{"compound": "Y₆CN₂", "space_group": "C2/m, No. 12", "method": "anisotropic Eliashberg theory in r2SCAN", "superconducting temperature by anisotropic Eliashberg theory in r2SCAN [K]": 0.0}
{"compound": "beta-tungsten monoboride", "space_group": "Cmcm, No. 63", "method": "anisotropic Eliashberg theory in r2SCAN", "superconducting temperature by anisotropic Eliashberg theory in r2SCAN [K]": 6.0, "lab value": "superconducting temperature 2.8 K (by magnetic measurements)"}
{"compound": "Zn₄Cu₄Sr₃", "space_group": "Immm, No. 71", "method": "anisotropic Eliashberg theory in r2SCAN", "superconducting temperature by anisotropic Eliashberg theory in r2SCAN [K]": 0.4}
{"compound": "RuCo₅La₁₂", "space_group": "C2/m, No. 12", "method": "anisotropic Eliashberg theory in r2SCAN", "superconducting temperature by anisotropic Eliashberg theory in r2SCAN [K]": 5.6}
{"compound": "ThSbTe", "space_group": "P4/nmm, No. 129", "method": "anisotropic Eliashberg theory in r2SCAN", "superconducting temperature by anisotropic Eliashberg theory in r2SCAN [K]": 0.2}
{"compound": "AlZr₂N MAX phase", "method": "anisotropic Eliashberg theory in r2SCAN", "superconducting temperature by anisotropic Eliashberg theory in r2SCAN [K]": 0.4}
{"compound": "Al₅Ag₃Ba", "space_group": "Cmcm, No. 63", "method": "anisotropic Eliashberg theory in r2SCAN", "superconducting temperature by anisotropic Eliashberg theory in r2SCAN [K]": 0.7}
{"compound": "Y₃Ge₅", "space_group": "Fdd2, No. 43", "method": "anisotropic Eliashberg theory in r2SCAN", "superconducting temperature by anisotropic Eliashberg theory in r2SCAN [K]": 5.5}
{"compound": "Rh₄GeAs₃", "space_group": "Pm, No. 6", "method": "anisotropic Eliashberg theory in r2SCAN", "superconducting temperature by anisotropic Eliashberg theory in r2SCAN [K]": 2.2}
{"compound": "Ti₂MgN₃", "space_group": "P3̄m1, No. 164", "method": "anisotropic Eliashberg theory in r2SCAN", "superconducting temperature by anisotropic Eliashberg theory in r2SCAN [K]": 11.8}
{"compound": "ScNbGaC", "space_group": "P63mc", "method": "anisotropic Eliashberg theory in r2SCAN", "superconducting temperature by anisotropic Eliashberg theory in r2SCAN [K]": 0.2}
{"compound": "CuSe₂ (copper diselenide)", "space_group": "Pa3̄, No. 205", "method": "anisotropic Eliashberg theory in r2SCAN", "superconducting temperature by anisotropic Eliashberg theory in r2SCAN [K]": 2.1, "lab value": "superconducting temperature 2.4 K (pyrite, synthesized under high pressure)"}
{"compound": "Y2Mo2C3", "space_group": "C2/m", "method": "anisotropic Eliashberg theory in r2SCAN", "superconducting temperature by anisotropic Eliashberg theory in r2SCAN [K]": 0.0}
{"compound": "TlEr", "space_group": "Pm3̄m, No. 221", "method": "anisotropic Eliashberg theory in r2SCAN", "superconducting temperature by anisotropic Eliashberg theory in r2SCAN [K]": 0.6}
{"compound": "CdCu₂Zr", "space_group": "Fm3̄m, No. 225", "method": "anisotropic Eliashberg theory in r2SCAN", "superconducting temperature by anisotropic Eliashberg theory in r2SCAN [K]": 0.0}
{"compound": "Ag₃O", "space_group": "P3̄1m, No. 162", "method": "anisotropic Eliashberg theory in r2SCAN", "superconducting temperature by anisotropic Eliashberg theory in r2SCAN [K]": 0.0}